DFT results

Within PBE+D3(BJ), SbTaP2I2 (space group P-6m2) (at 0.5 GPa) is found to have a cell volume per atom of 26.1 Å³/atom.
Co3O4 (space group Fd-3m) (+1.6% biaxial strain in the (111) plane) was studied in PBEsol, where its cell volume per atom equals 9.2 Å³/atom. Measurements on unstrained Co3O4 (Fd-3m) find a volume of 9.43 Å³/atom (301 K, diffraction).
trigonal Al₅C₆Ga₅N₂ (space group P3m1, No. 156) was studied in PBEsol, where its cell volume per atom equals 11.7 Å³/atom.
trigonal MoN₂Nb (space group P-3m1, No. 164) (+2% equibiaxial strain in (11-20)) was studied in PBEsol, where its cell volume per atom equals 10.4 Å³/atom.
Within PBEsol, cubic Br₃CsPb is found to have a cell volume per atom of 40.7 Å³/atom. When it is measured, the volume is 40.45 Å³/atom (diffraction).
rock-salt CrN (space group Fm-3m) was studied in PET-OMat-S (machine-learned potential) (remark: not the ground state), where its cell volume per atom equals 8.8 Å³/atom. As measured, CrN (Fm-3m) has a volume of 8.92 Å³/atom (diffraction).
orthorhombic AlAsGa₃P₃ (space group Amm2, No. 38) (-1.2% uniaxial deformation along [100]) was studied in PBE, where its cell volume per atom equals 21.4 Å³/atom.
monoclinic AlGaO₃ (space group Cm, No. 8) (+1% uniaxial deformation along [010]) was studied in PBE, where its cell volume per atom equals 10.4 Å³/atom.
Within r2SCAN, monoclinic ordered ZnS₀.₇₅Se₀.₂₅ (space group Pm, No. 6) is found to have a cell volume per atom of 20.3 Å³/atom.
Within PBEsol, zinc-blende InN is found to have a cell volume per atom of 15.4 Å³/atom. In experiments on InN (P63mc), the volume is 15.39 Å³/atom (diffraction).
cubic Cl₆SnTl₂ (space group Fm-3m, No. 225) (at 1 gigapascals) was studied in CHGNet 0.3.0 (machine-learned potential), where its cell volume per atom equals 28.6 Å³/atom. Experimentally, Cl6SnTl2 (Fm-3m) at ambient pressure has a volume of 27.53 Å³/atom (diffraction).
Within PBE, monoclinic GeO₇SiY₂ (space group Cm, No. 8) (-1% equibiaxial strain in (010)) is found to have a cell volume per atom of 13.8 Å³/atom.
M'-type O₄TaY (-1.5% equibiaxial strain in (001)) was studied in MACE-MPA-0 (machine-learned potential), where its cell volume per atom equals 12.5 Å³/atom. When unstrained O4TaY (P2/c) is measured, the volume is 12.25 Å³/atom (diffraction).
Within PET-MAD-S 1.6+D3(BJ) (machine-learned potential), monoclinic HfSSe (space group P2/m, No. 10) is found to have a cell volume per atom of 23.9 Å³/atom.
orthorhombic GeO₃Zr (space group Amm2, No. 38) was studied in PBE, where its cell volume per atom equals 14.5 Å³/atom.
MgHgH3F (space group Amm2) (at 4 GPa) was studied in PBEsol, where its cell volume per atom equals 11.0 Å³/atom.
Within PET-OMat-S (machine-learned potential), antiperovskite InNSc₃ (space group Pm-3m, No. 221) (-0.5% equibiaxial strain in (001)) is found to have a cell volume per atom of 17.8 Å³/atom. Experimentally, unstrained InNSc3 (Pm-3m) has a volume of 17.60 Å³/atom (diffraction).
cubic perovskite CdCsF₃ was studied in PBE, where its cell volume per atom equals 18.9 Å³/atom.
TiNbN2 (space group P4/mmm) (-0.5% uniaxial strain along [001]) was studied in LDA, where its cell volume per atom equals 9.7 Å³/atom.
Within PBE, CsRbPtCl6 (space group F-43m) (at 6 GPa) is found to have a cell volume per atom of 23.9 Å³/atom.
L12 FePd₃ (+1.6% equibiaxial strain in (110)) was studied in PBE, where its cell volume per atom equals 15.0 Å³/atom.
Within SevenNet-0 (machine-learned potential), monoclinic Al₂As₃Ga₂P (space group Cm, No. 8) is found to have a cell volume per atom of 22.9 Å³/atom.
Within LDA, Ge2SeTe (space group R-3m) is found to have a cell volume per atom of 23.2 Å³/atom.
HfZrO4 (space group P-4m2) (at 3 GPa) was studied in PBE, where its cell volume per atom equals 11.2 Å³/atom.